Compound; Symmetry; Case; Method; Remark; Result; experiment
In2O3 (11-20) surface; R-3; slab thickness = 5.5 Å; r2SCAN; -; electron affinity (EA) 5.17 eV; In2O3 (Ia-3): electron affinity 4.5 eV
AgRuSc4; P4/mmm; neutral Ag_Sc defect (next to 4 Ag and 9 Sc), cell size N_atoms = 24; optPBE-vdW; -; mean density of states in a window of roughly ±0.4 eV centred on E_F 1.071 states/eV per atom; -
LiNa3B4C4; P-6m2; -; PET-OMAD-S (machine-learned potential); -; "G_VRH 66.88 GPa; isotropic Young's modulus in the Voigt–Reuss–Hill (VRH) scheme 169.1 GPa; elastic modulus C11 386.4 GPa; elastic modulus C12 151.4 GPa; elastic modulus C13 -12.88 GPa; elastic modulus C33 187.9 GPa"; -
Ca2PtAu; Amm2; (010) surface, 3.9 Å film; MS-PBEl; -; work function φ 2.49 eV; -
YbCdSn; P-62m; -; HSE03; -; computed energy band gap 0.00 eV; band gap 0 eV (a metal, no gap)
Sn3GeSi6; Cm; neutral V_Sn defect (site 1 of 3), cell size N_atoms = 30; r2SCAN; -; "average outward displacement of the defect's nearest neighbors -0.178 Å; maximum atomic displacement in the host lattice 0.471 Å"; -
Ni3In; Pm-3m; Si substituting for Ni, 1 in 24; r2SCAN; doubtful; cell spin magnetic moment 3.376 Bohr magnetons; -
Ca6NiAs2; P-62m; neutral As vacancy, 27-atom cell, from the pure elements; LDA; doubtful: it includes the strain energy of another functional's geometry; E_f 3.30 eV; -
FeMoBaP2 (100) surface; I-4m2; slab thickness = 3.9 Å; SevenNet-l3i5 (machine-learned potential); -; E_surf 1.16 J/m²; -
ZnPb5S5Te; P1; neutral H_i defect, cell size N_atoms = 24; r2SCAN; -; "computed maximum bandgap in the neighbourhood of the Fermi energy 1.002 eV; computed E_gap (HOMO-LUMO) 0.000 eV"; -
2H-AlCuO2; -; Co_Cu defect, site fraction 1/8; HSE06; -; substitution energy -0.02 eV; -
VTa7C8; P-1; -; HSE06; -; mean density of states in a window of roughly ±0.4 eV centred on E_F 0.280 states/eV per atom; -